Q: What does r²SCAN give for the (101) surface of CuAlCl4 (P-42c)?
A: The valence band maximum below the vacuum level is 5.93 eV.

Q: What does r2SCAN+rVV10 give for the (100) surface of C5H7ON3S·3H2O (P-1)?
A: The valence band maximum below the vacuum level is 5.17 eV.

Q: What does r2SCAN+rVV10 give for NbBrCl$_4$ (01$\bar{1}$) (P$\bar{1}$)?
A: The valence band maximum below the vacuum level is 7.58 eV.

Q: What does r²SCAN give for Al$_{27}$AsP$_{26}$ (110) (F$\bar{4}$3m)?
A: The valence band maximum below the vacuum level is 5.94 eV.

Task: estimate the r²SCAN result for Ca$_4$ZrN$_4$ (01$\bar{1}$) (P$\bar{1}$).
Answer: valence band maximum below the vacuum level 2.48 eV

Q: What does r²SCAN give for the (20$\bar{1}$) surface of moganite (SiO$_2$) (C2/c)?
A: The valence band maximum below the vacuum level is 8.44 eV.
In the lab, SiO2 (amorphous) shows an ionisation energy of 9.4 eV.

Task: estimate the r²SCAN result for DyNbO$_4$ (001) (I4$_1$/a) (remark: 4f levels left out).
Answer: valence band maximum below the vacuum level 7.57 eV

Q: What does r2SCAN+rVV10 give for Li$_2$Pb$_2$S$_3$ (20$\bar{1}$) (C2/m)?
A: The valence band maximum below the vacuum level is 4.20 eV.

Task: estimate the r²SCAN result for gamma-Ca$_2$SiO$_4$ (100) (Pnma).
Answer: valence band maximum below the vacuum level 4.55 eV

Task: estimate the r2SCAN+rVV10 result for the (110) surface of PbSn4Te5 (I4/mmm).
Answer: valence band maximum below the vacuum level 4.39 eV

Q: What does r²SCAN give for Ga(IO$_3$)$_3$ (10$\bar{1}$0) (P6$_3$)?
A: The valence band maximum below the vacuum level is 7.82 eV.

Task: estimate the r²SCAN result for LiNiSbO4(101) surface (Imma).
Answer: valence band maximum below the vacuum level 4.22 eV

Q: What does r2SCAN+rVV10 give for the (001) surface of Ba2Sn (Pnma)?
A: The valence band maximum below the vacuum level is 2.33 eV.

Q: What does r2SCAN+rVV10 give for the (100) surface of MgHg3Se4 (P-43m)?
A: The valence band maximum below the vacuum level is 5.82 eV.

Task: estimate the r²SCAN result for BaNb$_2$V$_2$O$_{11}$ (0001) (R$\bar{3}$m).
Answer: valence band maximum below the vacuum level 5.60 eV

Q: What does r2SCAN+U give for NiGeTeO$_6$ (110) (P4$_2$nm)?
A: The valence band maximum below the vacuum level is 7.25 eV.

Q: What does r²SCAN give for KCdAsO$_4$ (100) (Pnma)?
A: The valence band maximum below the vacuum level is 5.74 eV.

Q: What does r²SCAN give for NiPd$_3$S$_4$ (121) (P4$_2$/m) (no spin)?
A: The valence band maximum below the vacuum level is 5.66 eV.

Q: What does r²SCAN give for the (010) surface of LiInS2 (Pna21)?
A: The valence band maximum below the vacuum level is 6.45 eV.

Q: What does r2SCAN+rVV10 give for RhSbTe (100) (P2$_1$3)?
A: The valence band maximum below the vacuum level is 4.92 eV.

Q: What does r2SCAN+rVV10 give for HfS$_3$ (001) (P2$_1$/m)?
A: The valence band maximum below the vacuum level is 6.24 eV.

Task: estimate the r²SCAN result for the (111) surface of cubic SrF2 (Fm-3m).
Answer: valence band maximum below the vacuum level 8.10 eV
In the lab, SrF2 (Fm-3m) shows an ionisation energy of 10.96 eV (printed as work function, Fermi energy plus half the gap).

Task: estimate the r²SCAN result for CaO$_2$ (001) (I4/mmm).
Answer: valence band maximum below the vacuum level 5.63 eV

Task: estimate the r²SCAN result for the (130) surface of CaSnO3 (Cmcm).
Answer: valence band maximum below the vacuum level 4.98 eV
In experiments on CaSnO3 (Pnma), the ionisation energy is 8.207 eV (film, 17 nm, in situ UPS).